Formula, Symmetry, Case, Theory, Remark, Result, experiment
Hf3Si2, No. 127, "(100) face, 14.0 Å thick layer", DFT (PBEsol), -, specific surface energy 2.6 J/m^2, -
HfCu, No. 221, "(110) face, 4.5 Å thick layer", DFT (PBEsol), -, work function 4.0 eV, -
MgGeN2, P3m1, "(11-20) surface, 6.4 Å film", SCAN, -, CBM depth below vacuum 4.0 eV, -
SnGe2SiO8, P-1, -, rigid-ion Morse (force field), -, G_H 143.9 GPa; Hill-averaged Young's modulus 366.6 GPa; maximum phonon frequency at Γ (simulation cell) 957.1 cm-1; excess enthalpy over a mechanical mixture of C2/m Ge3SiO8 and C2/m Sn3SiO8 13.83 meV atom⁻¹, -
rock salt gallium(III) arsenide, -, -, r2SCAN+D3(BJ), -, mean atomic volume 19 Å³ per atom, GaAs (F-43m): volume 22.59 Å³/atom (diffraction)
WMoSeSTe2, -, sheet, DFT (r2SCAN), doubtful, CBM depth below vacuum 4.5 eV, -
tetragonal lanthanum oxychloride, No. 129, "(100) face, 4.1 Å thick layer", PBE+D3(BJ), -, CBM depth below vacuum 2.2 eV, -
La4ScIn3O12, P-1, -, DFT (PBEsol), doubtful, directionally averaged hole effective mass (harmonic mean) 1.528 mₑ, -
CuGaGe2O6, No. 146, "Al on the Ge site (site 1 of 2), 1 out of 8", DFT-LDA, -, density of states within about 0.4 eV of the Fermi energy 0.178 states/eV per atom, -
MnP-type NiSi, Pnma, "(110) surface, 8.4 Å film", DFT (PBEsol), -, work function 4.7 eV, NiSi (Pnma): work function 4.82 eV
CuAu-ordered silver indium diselenide, No. 115, "neutral Ag-on-In antisite, 32-site supercell", PBE+D3(BJ), -, theoretical ε(lowest unoccupied) − ε(highest occupied) 0.000 eV, -
Cs2MgCdBr6, P-3m1, "(10-10) surface, 19.7 Å film", DFT (r2SCAN), -, CBM depth below vacuum 2.1 eV, -
SrPt2, No. 227, "Ba on the Sr site, 1 out of 8", rev-vdW-DF2, -, density of states within about 0.4 eV of the Fermi energy 0.569 states/eV per atom, -
ordered Pb3C2Sn0.5Ge0.5, No. 5, -, DFT (PBE), -, heat of formation 1.2 eV atom⁻¹, -
rock salt barium monoxide, -, "(110) face, 9.9 Å thick layer", DFT (PBE), -, specific surface energy 0.8 J/m^2, -
HfMoN2, No. 187, "(11-20) face, 8.8 Å thick layer", DFT (PBEsol), -, work function 4.1 eV, -
Ga5AlPAs5, Pm, "neutral As vacancy (site 5 of 5), 24-atom cell, from the pure elements", DFT (PBE), -, E_f 3.0 eV, -
In2GaP3, No. 44, -, PBE+D3(BJ), -, theoretical band-gap energy 1.2 eV, -
WMoO6, Pmn21, -, r2SCAN+rVV10, -, theoretical band-gap energy 1.6 eV, -
Bi2SeTe2, R3m, -, r2SCAN+D3(BJ), -, theoretical min. direct gap 0.603 eV, Bi2SeTe2 (R-3m): band gap 0.3 eV (n-type)
InTe (indium monotelluride), No. 140, "(101) face, 10.8 Å thick layer", DFT (r2SCAN), -, work function 4.2 eV, -
Hf3NbC4, R-3m, "(11-20) surface, 8.1 Å film", DFT (PBE), -, work function 3.6 eV, -
tetrataenite (NiFe), -, "(101) face, 10.1 Å thick layer", DFT (PBE), -, total magnetic moment per atom 1.7 Bohr magnetons per atom, -
CuGaSSe, P3m1, -, DFT (PBEsol), -, mean atomic volume 20 Å³ per atom, -